Computed values

PBEsol run on ScYAlN3 in P3m1 finished: lowest optical phonon at the zone centre (negative if imaginary) = 146.6 cm⁻¹
MACE-MPA-0 (machine-learned potential) run on LaB12Ge in P4/mmm finished: lowest optical phonon at the zone centre (negative if imaginary) = -151.1 cm⁻¹
LDA run on cubic NbC, -2.4% biaxial strain in (001), no Poisson relaxation finished: lowest optical phonon at the zone centre (negative if imaginary) = 541.9 cm⁻¹
AM05 run on PdPtGeSi in P4mm finished: density of states within about 0.2 eV of the Fermi level = 0.182 states/eV per atom, mean Fermi velocity = 8.055 10⁵ m/s
SevenNet-l3i5 (machine-learned potential) run on CuGaO2 in Cmmm (remark: without LO-TO splitting) finished: top optical phonon = 554 cm⁻¹ [expt.: CuGaO2 (rhombohedral delafossite, R-3m): highest zone-centre phonon = 729 cm⁻¹ (Raman spectroscopy)]
PBEsol run on Ga2AlP3 in I-4m2, +1% biaxial strain in the (110) plane finished: energy relative to the unstrained cell = 1.579 meV/atom, mean in-plane stress, positive in tension = 1.316 GPa
PBE run on NaAgTa2O6 in R3 finished: mean electron mass = 0.47 electron masses
PBEsol run on InAsO4 in P3121 finished: volume = 15 Å³ per atom
PBE run on CuAsH4 in Cmmm, in the CuSbH4 lattice finished: density of states at the Fermi level = 0.160 states/eV per atom
PET-MAD-S 1.6+D3(BJ) (machine-learned potential) run on cubic Ba2BiTaO6 in Fm-3m, +1.5% strain applied along the [001] axis finished: lowest optical phonon at the zone centre (negative if imaginary) = -148.3 cm⁻¹
GFN1-xTB (tight binding) run on SnGeSi in P3m1, -1.2% uniaxial strain along [0001] finished: energy relative to the unstrained cell = 1.115 meV/atom, uniaxial stress, positive in tension = -1.066 GPa
PBE run on ordered CaW0.5Mo0.5O4 in C2, -1% (010) biaxial strain finished: lattice constant a = 11.33 Å, lattice constant b = 6.661 Å, lattice constant c = 4.921 Å, density = 4.756 g/cm³, mean distance to the nearest neighbour = 1.910 Å, shortest distance from O to its first shell of neighbours = 1.762 Å